{"compound": "Cu3ZrO4", "space_group": "P21/c", "method": "r2SCAN", "volume per atom [Å³ per atom]": 11.8}
{"compound": "tetragonal titanium manganese hydride (TiMnH)", "space_group": "P4/nmm, tetragonal", "method": "r2SCAN", "volume per atom [Å³ per atom]": 11.1}
{"compound": "monoclinic Cu2Hg2SiSe5", "space_group": "Cc, monoclinic", "method": "r2SCAN+rVV10", "volume per atom [Å³ per atom]": 23.5}
{"compound": "tetragonal manganese silver arsenide (Mn5AgAs2)", "space_group": "I4/mmm, tetragonal", "method": "r2SCAN+rVV10", "volume per atom [Å³ per atom]": 15.5}
{"compound": "triclinic Co2ClF3", "space_group": "P-1, triclinic", "method": "r2SCAN+U+rVV10", "volume per atom [Å³ per atom]": 14.1}
{"compound": "MnFe2Pd", "space_group": "P4/mmm", "method": "r2SCAN", "volume per atom [Å³ per atom]": 13.3}
{"compound": "Cr2InSi", "space_group": "P4/nmm", "method": "r2SCAN", "volume per atom [Å³ per atom]": 16.6}
{"compound": "triclinic bismuth ruthenium fluoride (BiRuF7)", "space_group": "P-1, triclinic", "method": "r2SCAN+rVV10", "volume per atom [Å³ per atom]": 14.1}
{"compound": "orthorhombic iron oxide (Fe2O3)", "space_group": "Pna2_1, orthorhombic", "lab value": "volume = 10.56 Å³/atom (diffraction)", "method": "r2SCAN+U+rVV10", "volume per atom [Å³ per atom]": 10.6}
{"compound": "tetragonal Li-Fe-Pt compound LiFe2Pt9", "space_group": "P4/mmm, tetragonal", "method": "r2SCAN", "volume per atom [Å³ per atom]": 14.5}
{"compound": "Ag2CuPO4", "space_group": "P21/c", "method": "r2SCAN+rVV10", "volume per atom [Å³ per atom]": 12.7}
{"compound": "In2B", "space_group": "Immm", "method": "r2SCAN", "volume per atom [Å³ per atom]": 20.4}
{"compound": "orthorhombic manganese scandium sulfide (Mn2Sc2S5)", "space_group": "C222_1, orthorhombic", "method": "r2SCAN+rVV10", "volume per atom [Å³ per atom]": 19.7}
{"compound": "tetragonal Ga2Ge3Bi5", "space_group": "I4/mmm, tetragonal", "method": "r2SCAN+rVV10", "volume per atom [Å³ per atom]": 25.9}
{"compound": "ThCu5Sb3", "space_group": "Pm", "method": "r2SCAN+rVV10", "volume per atom [Å³ per atom]": 19.1}
{"compound": "monoclinic silver zinc cobalt sulfide (Ag2ZnCoS3)", "space_group": "Cc, monoclinic", "method": "r2SCAN+rVV10", "volume per atom [Å³ per atom]": 19.3}
{"compound": "tetragonal terbium manganese silicide (TbMnSi)", "space_group": "P4/nmm, tetragonal", "lab value": "volume = 19.09 Å³/atom (diffraction)", "method": "r2SCAN", "volume per atom [Å³ per atom]": 19.4}
{"compound": "monoclinic zirconium aluminum germanide (Zr6AlGe)", "space_group": "Cm, monoclinic", "method": "r2SCAN", "volume per atom [Å³ per atom]": 21.1}
{"compound": "trigonal zinc manganese tungsten sulfide (Zn2MnWS6)", "space_group": "P-3, trigonal", "method": "r2SCAN+rVV10", "volume per atom [Å³ per atom]": 19.1}
{"compound": "orthorhombic hafnium palladium silicide (HfPdSi)", "space_group": "Pnma, orthorhombic", "lab value": "volume = 16.05 Å³/atom (diffraction)", "method": "r2SCAN", "volume per atom [Å³ per atom]": 16.0}
{"compound": "tetragonal lithium cadmium indium telluride (LiCd2InTe4)", "space_group": "I-42m, tetragonal", "method": "HSE06", "volume per atom [Å³ per atom]": 34.2}
{"compound": "Fe3B4", "space_group": "Immm", "method": "r2SCAN", "volume per atom [Å³ per atom]": 7.7}
{"compound": "orthorhombic Co-In compound Co3In", "space_group": "Cmcm, orthorhombic", "method": "r2SCAN", "volume per atom [Å³ per atom]": 14.8}
{"compound": "monoclinic copper iron indium oxide (CuFeInO4)", "space_group": "P2/m, monoclinic", "method": "HSE06+D3", "volume per atom [Å³ per atom]": 11.4}